DFT results

| compound | space group | theory | remark | result | experiment |
|---|---|---|---|---|---|
| Ni₅CoO₆ | P-3m1 | PET-OMat-S (machine-learned potential) | - | c44 93.79 GPa | - |
| AgNaO | P4/mmm | PBEsol | - | c44 20.26 GPa; polycrystalline Poisson's ratio ν (Hill average) 0.266; longitudinal wave speed cL in a polycrystal 4.491 km s⁻¹; vt (polycrystal) 2.537 km s⁻¹; elastic Debye temperature θD 337.2 K | - |
| alpha-GaN | - | PW91 | - | c44 85.79 GPa; polycrystalline Poisson's ratio ν (Hill average) 0.273; hardness (Vickers, empirical estimate) 15.04 GPa; longitudinal wave speed cL in a polycrystal 7.446 km s⁻¹; vt (polycrystal) 4.163 km s⁻¹; elastic Debye temperature θD 601.0 K | C44 = 100.1 GPa (wurtzite, 0 K, through-thickness acoustic resonance), Poisson's ratio = 0.255 (isotropic average of measured elastic constants), Knoop hardness = 10.8 GPa (wurtzite, 300 K), longitudinal speed of sound = 7.8 km/s (from the single-crystal elastic constants), transverse speed of sound = 4.44 km/s (from the single-crystal elastic constants), Debye temperature = 600 K (wurtzite) |
| PdPtFeMn | P4mm | MACE-MPA-0 (machine-learned potential) | not the ground state | c44 103.1 GPa | - |
| rock-salt ZrC | Fm-3m | PBEsol | - | c44 154.1 GPa; polycrystalline Poisson's ratio ν (Hill average) 0.211; longitudinal wave speed cL in a polycrystal 8.297 km s⁻¹; vt (polycrystal) 5.024 km s⁻¹; elastic Debye temperature θD 707.8 K | C44 = 159.3 GPa (single crystal, 298 K, carbon-deficient, ZrC0.89 to ZrC0.94), Poisson's ratio = 0.196, longitudinal speed of sound = 8.24 km/s (298 K), Debye temperature = 587 K (diffraction) |
| AlGa₅N₆ | R3 | GFN1-xTB (tight binding) | - | c44 41.65 GPa; polycrystalline Poisson's ratio ν (Hill average) 0.274; hardness (Vickers, empirical estimate) 7.852 GPa; longitudinal wave speed cL in a polycrystal 5.806 km s⁻¹; vt (polycrystal) 3.241 km s⁻¹; elastic Debye temperature θD 458.6 K | - |
| Al₄Se₃S | P3m1 | PET-MAD-S 1.6+D3(BJ) (machine-learned potential) | - | c44 7.41 GPa | - |
| fluorite-type CoSi₂ | Fm-3m | PBE | - | c44 86.68 GPa | C44 = 84 GPa (single crystal, 298 K, ultrasonic) |
| Zr₂SrBaO₆ | P4/mmm | PET-OMat-S (machine-learned potential) | - | c44 76.62 GPa; polycrystalline Poisson's ratio ν (Hill average) 0.251; longitudinal wave speed cL in a polycrystal 6.904 km s⁻¹; vt (polycrystal) 3.980 km s⁻¹; elastic Debye temperature θD 535.1 K | - |
| wurtzite CdO | - | MACE-MPA-0 (machine-learned potential) | - | c44 19.28 GPa; polycrystalline Poisson's ratio ν (Hill average) 0.406; longitudinal wave speed cL in a polycrystal 4.299 km s⁻¹; vt (polycrystal) 1.710 km s⁻¹; elastic Debye temperature θD 224.1 K | CdO (NaCl type, Fm-3m): Debye temperature = 255 K (298 K, diffraction, X-ray Debye-Waller factors) |
| Al₆P₅As | P3m1 | PET-MAD-S 1.6 (machine-learned potential) | - | c44 41.00 GPa; polycrystalline Poisson's ratio ν (Hill average) 0.251; hardness (Vickers, empirical estimate) 6.994 GPa; longitudinal wave speed cL in a polycrystal 7.332 km s⁻¹; vt (polycrystal) 4.227 km s⁻¹; elastic Debye temperature θD 507.2 K | - |
| AlIn₄N₅ | R3m | MACE-MPA-0 (machine-learned potential) | - | c44 44.31 GPa | - |
| MoTa₂HfC₄ | R3m | PET-MAD-S 1.6 (machine-learned potential) | - | c44 203.9 GPa; polycrystalline Poisson's ratio ν (Hill average) 0.257; longitudinal wave speed cL in a polycrystal 5.979 km s⁻¹; vt (polycrystal) 3.420 km s⁻¹; elastic Debye temperature θD 505.9 K | - |
| PdCo₃Si₄ | R3 | GFN1-xTB (tight binding) | - | c44 60.08 GPa; polycrystalline Poisson's ratio ν (Hill average) 0.348; longitudinal wave speed cL in a polycrystal 5.957 km s⁻¹; vt (polycrystal) 2.876 km s⁻¹; elastic Debye temperature θD 417.1 K | - |
| Ta4NbC5 | R-3m | PET-MAD-S 1.6 (machine-learned potential) | - | c44 200.2 GPa; polycrystalline Poisson's ratio ν (Hill average) 0.268; longitudinal wave speed cL in a polycrystal 5.722 km s⁻¹; vt (polycrystal) 3.224 km s⁻¹; elastic Debye temperature θD 478.0 K | - |
| wurtzite HgTe | - | r2SCAN | - | c44 11.13 GPa; polycrystalline Poisson's ratio ν (Hill average) 0.348; longitudinal wave speed cL in a polycrystal 2.741 km s⁻¹; vt (polycrystal) 1.322 km s⁻¹; elastic Debye temperature θD 134.5 K | HgTe (F-43m): Poisson's ratio = 0.35 (290 K, Hill average from single-crystal stiffnesses), longitudinal speed of sound = 2.76 km/s (298 K), Debye temperature = 142.8 K (from elastic constants, limit T to 0 K) |
| InBi2FeO6 | R3 | PET-OMat-S (machine-learned potential) | - | c44 38.44 GPa; polycrystalline Poisson's ratio ν (Hill average) 0.324; longitudinal wave speed cL in a polycrystal 4.315 km s⁻¹; vt (polycrystal) 2.201 km s⁻¹; elastic Debye temperature θD 305.2 K | - |
| SnZnCu₂S₄ | I-42m | PBEsol | - | c44 42.66 GPa | - |
| TiPbO₂Se | P4/mmm | SevenNet-0 (machine-learned potential) | - | c44 25.20 GPa; polycrystalline Poisson's ratio ν (Hill average) 0.309; longitudinal wave speed cL in a polycrystal 5.008 km s⁻¹; vt (polycrystal) 2.635 km s⁻¹; elastic Debye temperature θD 345.4 K | - |
| NbZr₄N₅ | R-3m | MACE-MPA-0 (machine-learned potential) | - | c44 145.2 GPa; polycrystalline Poisson's ratio ν (Hill average) 0.308; longitudinal wave speed cL in a polycrystal 7.507 km s⁻¹; vt (polycrystal) 3.956 km s⁻¹; elastic Debye temperature θD 575.6 K | - |
| Li₂BaSe₂ | I4/mmm | PET-OMat-S (machine-learned potential) | - | c44 16.26 GPa; polycrystalline Poisson's ratio ν (Hill average) 0.264; longitudinal wave speed cL in a polycrystal 3.855 km s⁻¹; vt (polycrystal) 2.183 km s⁻¹; elastic Debye temperature θD 252.5 K | - |
| HfSiC₂ | P3m1 | MACE-MPA-0 (machine-learned potential) | - | c44 1.35 GPa | - |
| ZrFe₂BaO₆ | P4/mmm | PET-OMat-S (machine-learned potential) | - | c44 31.98 GPa; polycrystalline Poisson's ratio ν (Hill average) 0.334; longitudinal wave speed cL in a polycrystal 6.062 km s⁻¹; vt (polycrystal) 3.029 km s⁻¹; elastic Debye temperature θD 440.9 K | - |
| IrSrBaO₄ | I4mm | SevenNet-l3i5 (machine-learned potential) | - | c44 39.32 GPa; polycrystalline Poisson's ratio ν (Hill average) 0.307; longitudinal wave speed cL in a polycrystal 4.874 km s⁻¹; vt (polycrystal) 2.571 km s⁻¹; elastic Debye temperature θD 346.0 K | - |
| VTiHf₂N₄ | P4mm | PET-OMat-S (machine-learned potential) | - | c44 95.51 GPa; polycrystalline Poisson's ratio ν (Hill average) 0.270; longitudinal wave speed cL in a polycrystal 6.527 km s⁻¹; vt (polycrystal) 3.662 km s⁻¹; elastic Debye temperature θD 551.1 K | - |
| CdMnC₂O₆ | R-3 | PBEsol | - | c44 36.73 GPa; maximum site-projected spin moment 4.136 Bohr magnetons; polycrystalline Poisson's ratio ν (Hill average) 0.335; longitudinal wave speed cL in a polycrystal 5.974 km s⁻¹; vt (polycrystal) 2.977 km s⁻¹; elastic Debye temperature θD 451.3 K | - |
| wurtzite InAs | - | LDA | doubtful | c44 21.98 GPa; polycrystalline Poisson's ratio ν (Hill average) 0.312; hardness (Vickers, empirical estimate) 3.854 GPa; longitudinal wave speed cL in a polycrystal 4.049 km s⁻¹; vt (polycrystal) 2.116 km s⁻¹; elastic Debye temperature θD 233.1 K | InAs (F-43m): Poisson's ratio = 0.28 (polycrystal), longitudinal speed of sound = 4.2 km/s, transverse speed of sound = 2.35 km/s, Debye temperature = 249 K (bulk value); InAs (sphalerite, F-43m): Vickers hardness = 3.3 GPa |
| AlCuAg | P3m1 | EAM (force field) | - | c44 32.79 GPa; polycrystalline Poisson's ratio ν (Hill average) 0.360; longitudinal wave speed cL in a polycrystal 4.873 km s⁻¹; vt (polycrystal) 2.282 km s⁻¹; elastic Debye temperature θD 307.6 K | - |
| Zr₃Si₃N₈ | P31c | PET-OMAD-S (machine-learned potential) | - | c44 28.34 GPa; polycrystalline Poisson's ratio ν (Hill average) 0.387; longitudinal wave speed cL in a polycrystal 7.020 km s⁻¹; vt (polycrystal) 3.013 km s⁻¹; elastic Debye temperature θD 426.2 K | - |
| Cs2AuGaI6 | P4/mmm | MACE-MPA-0 (machine-learned potential) | - | c44 7.39 GPa; polycrystalline Poisson's ratio ν (Hill average) 0.302; longitudinal wave speed cL in a polycrystal 2.322 km s⁻¹; vt (polycrystal) 1.237 km s⁻¹; elastic Debye temperature θD 118.8 K | - |
| TiZr₃Hf₂N₆ | P3m1 | PET-OMAD-S (machine-learned potential) | - | c44 186.7 GPa; polycrystalline Poisson's ratio ν (Hill average) 0.262; longitudinal wave speed cL in a polycrystal 6.829 km s⁻¹; vt (polycrystal) 3.880 km s⁻¹; elastic Debye temperature θD 573.2 K | - |
| In₆AsSb₅ | P3m1 | SevenNet-0 (machine-learned potential) | - | c44 11.70 GPa; polycrystalline Poisson's ratio ν (Hill average) 0.349; hardness (Vickers, empirical estimate) 1.923 GPa; longitudinal wave speed cL in a polycrystal 3.200 km s⁻¹; vt (polycrystal) 1.540 km s⁻¹; elastic Debye temperature θD 157.0 K | - |